Task: estimate the PBE+D3(BJ) result for ZrPt3Se5Te3 in P3m1.
Answer: length of lattice vector a 3.864 Å, c-axis length 21.12 Å, ρ 8.842 g/cc, mean nearest-neighbour (NN) spacing 2.630 Å, minimum first-shell coordination distance d_min of Se 2.544 Å and longest Se bond length in the first coordination shell 2.724 Å

Q: What does PET-OMat-S (machine-learned potential) give for BeLa2Sb2S in P-6m2 (remark: without LO-TO splitting)?
A: The highest-frequency Γ mode without LO–TO splitting is 740 1/cm.

Task: estimate the r2SCAN result for NbO in Pm-3m.
Answer: mean atomic volume 12.5 A^3/atom
As measured, it has a volume of 12.44 Å³/atom (diffraction).

Task: estimate the r2SCAN result for Re3SnC in Pm-3m.
Answer: calculated E_gap 0.00 eV

Task: estimate the PBEsol result for cinnabar-type CdTe in P3121.
Answer: isotropic shear modulus μ (Hill approximation) 17.28 GPa, Hill-averaged Young's modulus 46.19 GPa, energy difference ΔE with respect to the wurtzite phase 79.09 meV atom⁻¹, Poisson's ratio (Voigt–Reuss–Hill average) 0.337, polycrystalline P-wave velocity 3.271 km/s and vt (polycrystal) 1.623 km/s
Experimentally, CdTe (F-43m) has a shear modulus of 14.2 GPa, a Poisson's ratio of 0.4 and a longitudinal speed of sound of 3.08 km/s. Experimentally, CdTe (zincblende, F-43m) has a Young's modulus of 37 GPa and a transverse speed of sound of 1.7 km/s (300 K).

Task: estimate the CHGNet 0.3.0 (machine-learned potential) result for B2 RuAl in Pm-3m (-1% biaxial strain in the (111) plane) (remark: without LO-TO splitting).
Answer: highest-frequency Γ mode without LO–TO splitting 170 1/cm

Q: What does PBEsol give for CoAg in R-3m (+0.75% uniaxial strain along [0001])?
A: The average Poisson strain is -0.164 %.

Task: estimate the PBEsol result for corundum V2O3 in R-3c (strained +1.5% in shear between [0001] and [1-100]).
Answer: mean nearest-neighbour (NN) spacing 1.944 Å, minimum first-shell coordination distance d_min of O 1.943 Å and longest O bond length in the first coordination shell 2.027 Å

Q: What does PBEsol give for Cd3BiAs in Cmme?
A: The mean atomic volume is 27.4 A^3/atom.

Task: estimate the PBE+D2 result for ScAlO3 in R3 (ordering with R3 symmetry, 50% of pairs unlike) (remark: doubtful).
Answer: directionally averaged hole effective mass (harmonic mean) 1.478 m_e

Task: estimate the RPBE result for AgInSn in Cm ((010) in-plane biaxial strain of +2%, no out-of-plane cell relaxation).
Answer: DOS near EF (about ±0.2 eV) 0.461 states/eV per atom

Q: What does PBE+D3(BJ) give for WMoSSe3 in Pmn21 (+1% biaxial strain in the (010) plane, other dimensions held)?
A: The electron effective mass is 0.69 m_e.

Task: estimate the PBEsol result for TiSi2C3 in P3m1 (biaxially strained by -4.5% in the (0001) plane).
Answer: mean atomic volume 10.4 A^3/atom

Task: estimate the r2SCAN+rVV10 result for CoF2 in P42/mnm.
Answer: largest atomic spin magnetic moment 2.610 μB
When it is measured, the ordered moment is 2.57 μB (for Co, at a low temperature).

Task: estimate the r2SCAN result for Re3B in Cmcm (-0.75% biaxial strain in the (001) plane).
Answer: mean atomic volume 12.3 A^3/atom
Measurements on unstrained Re3B (Cmcm) find a volume of 12.21 Å³/atom (diffraction).

Q: What does PBEsol give for ScMnCo in Imma (remark: not the ground state; without LO-TO splitting)?
A: The highest-frequency Γ mode without LO–TO splitting is 329 1/cm.